Calculated properties

Formula & Space group & Case & Theory & Result & experiment \\
\hline
Ta2Nb2As3P5 & P1 & - & PET-OMat-S (machine-learned potential) & formation energy -0.55 eV/atom & - \\
ordered Ga$_{0.4}$Al$_{0.6}$N & C2/m & - & HSE06 & computed band gap 3.93 eV & Ga0.4Al0.6N (alloy, wurtzite, P63mc): band gap 4.72 eV (film, 295 K, optical transmission) \\
ScPdP & Pnma & - & PBEsol & volume 15.3 Å³/atom & - \\
AgNCO & P2$_{1}$/m & As-for-O substitution, 1 in 8 & rVV10 & net spin moment of the cell 1 μB; largest spin moment on one atom 0.129 μB & - \\
HfTiMoNi & F-43m & (110) surface, 4.4 Å film & HISS & density of states within about 0.2 eV of the Fermi level 0.608 states/eV per atom & - \\
Pt$_{2}$AuZn$_{6}$(010) & C2/m & 5.7 Å film & HSE12s & computed band gap 0.00 eV & - \\
Mg$_{2}$Y$_{3}$Sc(101) & P4/mmm & 10.4 Å film & LDA & density of states within about 0.2 eV of the Fermi level 1.538 states/eV per atom & - \\
Co$_{3}$Pt$_{3}$Cu & R3m & Fe-for-Co substitution (site 1 of 3), 16.7% Fe & PBEsol & density of states within about 0.4 eV of the Fermi level 1.071 states/eV per atom; spin polarisation near the Fermi level -55.75 %; net spin moment of the cell 13.61 μB; largest spin moment on one atom 2.796 μB & - \\